DFT results

## FeCoNi2 (space group P4/mmm, no. 123), +2% biaxial strain in the (001) plane
DFT-PBEsol results
atomic volume: 10.8 Å^3/atom

## MnCd3Se4 (space group P-42m, no. 111)
DFT (r2SCAN) results
net magnetization: 0.00 μB per atom

## Ta4Si2CN (space group P-3m1, no. 164)
DFT (r2SCAN) results
phonon-limited basal-plane resistivity at 300 K: 36.71 uOhm cm
e-ph resistivity at 300 K (I ∥ c): 32.27 uOhm cm
EPC constant λ: 0.615
300 K electron mean free path: 5.292 nm

## CsKNa2Te2 (space group P-3m1)
DFT-PBEsol results
elastic stiffness c13: 8.12 GPa
elastic stiffness c33: 20.34 GPa
elastic stiffness c44: 9.86 GPa
Voigt-Reuss-Hill Poisson ratio ν_VRH: 0.224
vL (polycrystal): 2.885 km s⁻¹
polycrystalline transverse sound velocity: 1.721 km s⁻¹

## MgB2GeN4 (space group I-42m), +2.4% uniaxial strain along [100], other dimensions held
HISS results
calculated Eg: 5.12 eV

## Sc3CuAl3Si2 (space group P-62m, no. 189)
MACE-MPA-0 (machine-learned potential) results
arithmetic mean of the Voigt and Reuss shear moduli: 65.03 GPa
E_VRH: 160.7 GPa
elastic stiffness c11: 165.9 GPa
elastic stiffness c12: 61.43 GPa
elastic stiffness c13: 67.83 GPa
elastic stiffness c33: 189.7 GPa

## H2SeCl (space group P1), at 8 GPa
DFT (LDA) results
remark: without LO-TO splitting
top zone-centre optical mode: 2179 cm-1

## BeZn3Se2Te2 (space group Pmm2, no. 25), at 4.5 GPa
hybrid DFT (HSE06) results
calculated direct gap Eg,dir: 2.557 eV

## chalcopyrite-type ZGP
DFT (LDA) results
atomic volume: 19.2 Å^3/atom
measured: volume 20.05 Å³/atom (diffraction)

## ZnAu2Al (space group P4/mmm, no. 123)
DFT-PBEsol results
bulk modulus B: 139 GPa

## Ti3NbNi2 (space group Fmm2)
DFT-PBEsol results
DOS near EF (about ±0.2 eV): 1.143 states/eV per atom
arithmetic mean of the Voigt and Reuss shear moduli: 38.38 GPa
E_VRH: 106.9 GPa
Voigt-Reuss-Hill Poisson ratio ν_VRH: 0.393
vL (polycrystal): 5.680 km s⁻¹
polycrystalline transverse sound velocity: 2.384 km s⁻¹

## fluorite-type chromium(IV) oxide (space group Fm-3m, no. 225)
PBEsol+DMFT results
largest long-lived d-shell local moment in the paramagnetic state: 2.067 μB
largest instantaneous d-electron local moment: 2.392 μB

## YNi3Cu2 (space group P6/mmm, no. 191)
MACE-MPA-0 (machine-learned potential) results
bulk modulus B: 124 GPa

## ScZrTi2P2 (space group I4mm, no. 107)
r²SCAN+rVV10 results
formation enthalpy: -1.28 eV/atom

## ZnTa2N4 (space group Fd-3m, no. 227)
hybrid DFT (HSE06) results
calculated Eg: 1.16 eV

## MoRuRhSi (space group I4/mmm, no. 139)
DFT-PBEsol results
DOS near EF (about ±0.4 eV): 0.425 states/eV per atom
arithmetic mean of the Voigt and Reuss shear moduli: 157.1 GPa
E_VRH: 399.0 GPa
highest Γ-point phonon frequency of the simulation cell: 384.6 cm-1
Voigt-Reuss-Hill Poisson ratio ν_VRH: 0.270
vL (polycrystal): 6.976 km s⁻¹

## SnZrSiGeO7 (space group P1, no. 1)
DFT-PBEsol results
calculated direct gap Eg,dir: 3.032 eV

## SrZn2P4 (space group I4/mmm, no. 139)
DFT-PBEsol results
lowest zone-center optical phonon frequency (negative if imaginary): -51.51 cm-1

## Cs2NaZnF6 (space group Fm-3m, no. 225), at 8 GPa
DFT (r2SCAN) results
lowest zone-center optical phonon frequency (negative if imaginary): 91.60 cm-1

## CuAgZnSiTe4 (space group I-4, no. 82)
PET-OMat-S (machine-learned potential) results
remark: without LO-TO splitting
top zone-centre optical mode: 327 cm-1

## ZrTi2W (space group P4/mmm, no. 123)
PET-OMat-S (machine-learned potential) results
atomic volume: 18.3 Å^3/atom

## Sr2GaBiO6 (space group C2/m, no. 12), on the lattice of Sr2AuBiO6
DFT-PBEsol results
remark: without LO-TO splitting
top zone-centre optical mode: 651 cm-1

## GaAl3P2As2 (space group Pmm2), at 1.5 GPa
hybrid DFT (HSE06) results
atomic volume: 21.2 Å^3/atom

## Cd6S5Se (space group P31m, no. 157)
PBEsol+D3 results
calculated direct gap Eg,dir: 0.908 eV